r2SCAN+rVV10 run on TiCrC2 (space group P4/mmm, no. 123) (remark: doubtful; without LO-TO splitting) finished: maximum zone-center phonon frequency (no LO-TO splitting) = 727 cm-1
PET-OMat-S (machine-learned potential) run on LiInB2C2 (space group P-3m1, no. 164) (remark: without LO-TO splitting) finished: maximum zone-center phonon frequency (no LO-TO splitting) = 944 cm-1
PET-OMat-S (machine-learned potential) run on ZnAl2 (space group I4/mmm, no. 139), at p = 4 GPa (remark: without LO-TO splitting) finished: maximum zone-center phonon frequency (no LO-TO splitting) = 304 cm-1
PET-MAD-S 1.6 (machine-learned potential) run on B1 PbS (remark: without LO-TO splitting) finished: maximum zone-center phonon frequency (no LO-TO splitting) = 72 cm-1; vs observed: highest zone-centre phonon 65 cm⁻¹ (at 300 K)